chrysoberyl (Al2BeO4); SevenNet-0 (machine-learned potential); cell volume per atom 8.4 Å³ per atom [experiment: volume = 8.16 Å³/atom (diffraction)]